HSEsol run on half-Heusler TiCoSb (F-43m) finished: elastic tensor component C33 = 324 GPa, elastic tensor component C44 = 81.1 GPa, elastic tensor component C66 = 81.1 GPa
BLYP run on PbBi2S4 (No. 62) (remark: it relaxed far from the starting structure) finished: elastic tensor component C33 = 56.0 GPa, elastic tensor component C44 = 16.7 GPa, elastic tensor component C66 = 1.4 GPa
LDA run on auricupride (Cu3Au) finished: elastic tensor component C33 = 239 GPa, elastic tensor component C44 = 87.0 GPa, elastic tensor component C66 = 87.0 GPa; vs experiment: C44 = 66.3 GPa (fcc, single crystal, ordered)
rev-vdW-DF2 run on C15 TaV2 (Fd-3m) finished: elastic tensor component C33 = 260 GPa, elastic tensor component C44 = 29.9 GPa, elastic tensor component C66 = 29.9 GPa
optB88-vdW run on PbFCl-type BaClF finished: elastic tensor component C33 = 67.8 GPa, elastic tensor component C44 = 20.7 GPa, elastic tensor component C66 = 25.7 GPa; vs experiment: C33 = 65.6 GPa (sound velocities), C44 = 20.4 GPa (sound velocities), C66 = 23.8 GPa (sound velocities)
r2SCAN run on Zr2InC MAX phase finished: elastic tensor component C33 = 232 GPa, elastic tensor component C44 = 78.6 GPa, elastic tensor component C66 = 99.2 GPa
B3LYP run on chalcopyrite CuGaS2 (No. 122) finished: elastic tensor component C33 = 103 GPa, elastic tensor component C44 = 51.3 GPa, elastic tensor component C66 = 50.0 GPa
revTPSS run on calcite-type ZnCO3 finished: elastic tensor component C33 = 150 GPa, elastic tensor component C44 = 43.4 GPa, elastic tensor component C66 = 70.5 GPa
optB88-vdW run on antifluorite Mg2Sn finished: elastic tensor component C33 = 75.0 GPa, elastic tensor component C44 = 33.2 GPa, elastic tensor component C66 = 33.2 GPa; vs experiment: C44 = 36.6 GPa
rVV10 run on rutile GeO2 finished: elastic tensor component C33 = 469 GPa, elastic tensor component C44 = 124 GPa, elastic tensor component C66 = 222 GPa; vs experiment: C33 = 599.4 GPa (rutile structure, 298 K), C44 = 161.5 GPa (single crystal, ultrasonics), C66 = 258.4 GPa (rutile structure, 298 K)
optB86b-vdW run on mullite-type PbAlO(BO3) finished: elastic tensor component C33 = 155 GPa, elastic tensor component C44 = 89.7 GPa, elastic tensor component C66 = 55.6 GPa
vdW-DF-cx run on CsSCN (Pnma) finished: elastic tensor component C33 = 28.0 GPa, elastic tensor component C44 = 2.1 GPa, elastic tensor component C66 = 3.4 GPa
PBE+D3 run on Ni2Si (No. 62) finished: elastic tensor component C33 = 357 GPa, elastic tensor component C44 = 63.8 GPa, elastic tensor component C66 = 76.0 GPa
r2SCAN run on NaSi3BO8 (P-1) finished: elastic tensor component C33 = 122 GPa, elastic tensor component C44 = 61.0 GPa, elastic tensor component C66 = 40.1 GPa
rVV10 run on chalcopyrite CdGeAs2 (I-42d) finished: elastic tensor component C33 = 67.1 GPa, elastic tensor component C44 = 34.0 GPa, elastic tensor component C66 = 32.1 GPa; vs experiment: C33 = 86.6 GPa (single crystal), C44 = 43.2 GPa (single crystal), C66 = 42.3 GPa (single crystal)
PBE+D3 run on AlB2-type ScB2 (P6/mmm) finished: elastic tensor component C33 = 393 GPa, elastic tensor component C44 = 200 GPa, elastic tensor component C66 = 238 GPa
LAK run on hcp Ho finished: elastic tensor component C33 = 95.3 GPa, elastic tensor component C44 = 30.3 GPa, elastic tensor component C66 = 28.3 GPa; vs experiment: C33 = 79.6 GPa (hexagonal, single crystal, 298 K), C44 = 25.9 GPa (hexagonal, single crystal, 298 K)
r2SCAN run on KF (No. 225) finished: elastic tensor component C33 = 77.4 GPa, elastic tensor component C44 = 12.3 GPa, elastic tensor component C66 = 12.3 GPa; vs experiment: C44 = 12.32 GPa (single crystal, 300 K)
SCAN run on YbAgGe (No. 189) finished: elastic tensor component C33 = 115 GPa, elastic tensor component C44 = 55.2 GPa, elastic tensor component C66 = 34.2 GPa; vs experiment: C33 = 39.7 GPa (ZrNiAl type, single crystal, 4.2 K, ultrasonic phase comparison), C44 = 34.4 GPa (hexagonal, single crystal, 4.2 K, zero field, ultrasonic phase comparison), C66 = 25 GPa (hexagonal, single crystal, 4.2 K, zero field, ultrasonic phase comparison)
SCAN run on BaTiSi3O9 (P-6c2) finished: elastic tensor component C33 = 224 GPa, elastic tensor component C44 = 62.9 GPa, elastic tensor component C66 = 65.2 GPa
LAK run on tetragonal TlInSe2 finished: elastic tensor component C33 = 74.7 GPa, elastic tensor component C44 = 7.4 GPa, elastic tensor component C66 = 9.6 GPa; vs experiment: C33 = 83.54 GPa (single crystal, ultrasonic pulse-echo overlap), C44 = 11.88 GPa (single crystal, ultrasonic pulse-echo overlap), C66 = 11.24 GPa (single crystal, ultrasonic pulse-echo overlap)
HSEsol run on otavite (CdCO3) (No. 167) finished: elastic tensor component C33 = 112 GPa, elastic tensor component C44 = 37.5 GPa, elastic tensor component C66 = 49.1 GPa
AM05 run on LaPO4 (P21/c) finished: elastic tensor component C33 = 160 GPa, elastic tensor component C44 = 44.3 GPa, elastic tensor component C66 = 45.1 GPa
BEEF-vdW run on CoS2 (No. 205) finished: elastic tensor component C33 = 181 GPa, elastic tensor component C44 = 68.5 GPa, elastic tensor component C66 = 68.5 GPa
LDA run on Nb2AlC MAX phase (No. 194) finished: elastic tensor component C33 = 315 GPa, elastic tensor component C44 = 152 GPa, elastic tensor component C66 = 120 GPa
PBEsol run on rhombohedral Sb2Te3 (R-3m) finished: elastic tensor component C33 = 45.7 GPa, elastic tensor component C44 = 32.9 GPa, elastic tensor component C66 = 30.4 GPa
rVV10 run on PrAlO3 (No. 167) finished: elastic tensor component C33 = 390 GPa, elastic tensor component C44 = 114 GPa, elastic tensor component C66 = 110 GPa
rev-vdW-DF2 run on hauerite (MnS2) (No. 205) finished: elastic tensor component C33 = 357 GPa, elastic tensor component C44 = 79.3 GPa, elastic tensor component C66 = 79.3 GPa
B3LYP run on euclase (BeAlSiO4(OH)) finished: elastic tensor component C33 = 318 GPa, elastic tensor component C44 = 108 GPa, elastic tensor component C66 = 81.0 GPa
optB86b-vdW run on HoVO4 (No. 141) finished: elastic tensor component C33 = 316 GPa, elastic tensor component C44 = 47.0 GPa, elastic tensor component C66 = 18.0 GPa; vs experiment: C33 = 310.5 GPa, C44 = 48.5 GPa, C66 = 16.1 GPa
AM05 run on MnB4 (P21/c) finished: elastic tensor component C33 = 566 GPa, elastic tensor component C44 = 252 GPa, elastic tensor component C66 = 250 GPa
BLYP run on zinc-blende CuBr finished: elastic tensor component C33 = 43.9 GPa, elastic tensor component C44 = 18.4 GPa, elastic tensor component C66 = 18.4 GPa; vs experiment: C44 = 14.7 GPa